Computed values

| Crystal | Space group | Case | measured | Method | Remark | Result |
|---|---|---|---|---|---|---|
| WB4 | Immm | +3.38% [100]/[010] shear strain | - | LDA | - | near-Fermi-level density of states (DOS, window half-width ≈ 0.2 eV) 0.085 states/eV per atom |
| PuRh3 | Pm-3m | - | - | GGA-PBEsol | - | average electron speed at the Fermi level 1.055 10⁵ m/s |
| HfZr2CrC4 | C2/m | - | - | HSE06 | - | formation energy from the elements -0.59 eV per atom |
| ordered In0.2Al0.8P0.4As0.6 | I-4m2 | - | - | GGA-PBEsol | doubtful | electron effective mass 0.29 m_e |
| Mn2Rh3Ge | P-3m1 | - | - | HSE06 | - | computed band gap Eg 0.00 eV |
| C12H8AuN5O3 | C2 | +1.5% (001) biaxial strain | - | r²SCAN+D4+SOC | doubtful | electron effective mass 3.65 m_e |
| Ti6Y2N | P-3m1 | - | - | TM | doubtful: it includes the strain energy of another functional's geometry | formation energy from the elements -0.29 eV per atom |
| PtAg | R-3m | external pressure of 2.5 GPa | - | vdW-DF-cx | - | near-Fermi-level density of states (DOS, window half-width ≈ 0.2 eV) 0.706 states/eV per atom; average electron speed at the Fermi level 5.148 10⁵ m/s |
| thortveitite-type In2Ge2O7 | - | -2.4% (100) biaxial strain | unstrained In2Ge2O7 (C2/m): volume 12.54 Å³/atom (diffraction) | MACE-MPA-0 (machine-learned potential) | - | volume 13.1 Å3/atom |
| Cu2RhCo4Ni | P4/mmm | - | - | rVV10 | - | volume 11.9 Å3/atom |
| Pd6NiBi | P4/mmm | - | - | LDA | - | near-Fermi-level density of states (DOS, window half-width ≈ 0.2 eV) 1.465 states/eV per atom; spin polarisation in the vicinity of the Fermi level -43.52 %; highest spin magnetic moment among all atomic sites 0.686 Bohr magnetons |
| SrSnF6 | R-3m | - | - | LDA | doubtful: it includes the strain energy of another functional's geometry | formation energy from the elements -3.28 eV per atom |